Computed values

Crystal & Symmetry & Functional & Result & experimental value \\
\hline
Cu(C$_{3}$H$_{4}$O$_{3}$N)$_{2}$·2H$_{2}$O & P$\bar{1}$, #2 & r2SCAN+rVV10 & C24 3.5 GPa; C25 -0.7 GPa; C26 8.5 GPa; C34 6.9 GPa; C35 0.8 GPa; C36 2.0 GPa & - \\
Sr$_{3}$In$_{4}$Ge$_{2}$ & C2/m, #12 & r²SCAN & modulus of elasticity in shear 25.5 GPa; Young's modulus 63.3 GPa; Poisson's ratio (μ) 0.24; density ρ 5.61 g/cm3; bulk modulus under hydrostatic loading 38.6 GPa; universal anisotropy index A^U 0.98 & - \\
SrAu$_{2}$Ga$_{2}$ & P4/nmm, #129 & r²SCAN & density of states at the Fermi level 0.41 per eV per atom & - \\
AuAsOS & P2$_{1}$, #4 & r2SCAN + SOC & SOC-induced valence-band spin splitting 8 meV; valence-band spin-splitting constant 0.09 eV Å; conduction-band spin splitting 51 meV & - \\
Y$_{5}$BiTe$_{4}$ & I4/mmm, #139 & r2SCAN+rVV10 & bare plasma frequency ω$_{pl}$ 4.93 eV; RMS Fermi velocity 7.33 ×10⁵ m/s; λ × ρ$_{0}$ 15.5 ×10⁻¹⁶ Ω m²; min. plasma freq. 4.51 eV; Drude plasma energy (maximum over directions) 5.12 eV; best-axis ρλ 14.2 ×10⁻¹⁶ Ω m² & - \\
Zr$_{4}$MoAl$_{3}$ & P4/mmm, #123 & r²SCAN & Zr 4d projected DOS at the Fermi level (states/eV per Zr atom) 0.70; Mo 4d projected DOS at the Fermi level (states/eV per Mo atom) 0.63; Al 3p projected DOS at the Fermi level (states/eV per Al atom) 0.23 & - \\
CaLa$_{4}$Mg$_{5}$ & P4/mmm, #123 & r²SCAN & volume scaling exponent of the magnetic moment 9.23; bulk modulus under hydrostatic loading 31.2 GPa & - \\
Nb$_{2}$Cr$_{3}$Fe & R$\bar{3}$m, #166 & r²SCAN & shortest Cr–Cr bond length 2.41 angstrom; NN Cr–Fe separation 2.48 angstrom; NN Nb–Fe separation 2.83 angstrom & - \\
Ba$_{2}$RhH$_{5}$ & I4mm, #107 & r2SCAN shifted to the HSE06 gap & n(E ⊥ c) at 589 nm 1.91; refractive index n$_{c}$ at 589 nm 2.33 & - \\
C11H9AuCl3N & P-1 & r2SCAN+rVV10 & cell volume per atom 12 Å3/atom & - \\
CoNiGa2 & Fm-3m & r²SCAN & modulus of elasticity in shear 77.5 GPa; Young's modulus 202 GPa; Poisson's ratio (μ) 0.30; density ρ 8.94 g/cm3; bulk modulus under hydrostatic loading 172 GPa; universal anisotropy index A^U 0.82 & - \\
C14 Laves phase UNi$_{2}$ & - & r²SCAN & formation enthalpy -0.2 eV/atom & formation enthalpy -113.7 kJ/mol (295 K, solution calorimetry in liquid aluminium) \\
MnCrS$_{4}$ & P2/m, #10 & HSE06 & computed band gap E$_{g}$ 0.0 eV & - \\
Ti6IrGa & Pm-3 & r²SCAN & density ρ 7.14 g/cm3 & - \\
Li3NpSb2Se6 & C2/m & r²SCAN & separation of the two highest valence bands in the VBM spin channel 0.04 eV & - \\
VW & P4/nmm, #129 & r²SCAN & V 3d projected DOS at the Fermi level (states/eV per V atom) 1.04; W 5d projected DOS at the Fermi level (states/eV per W atom) 0.51 & - \\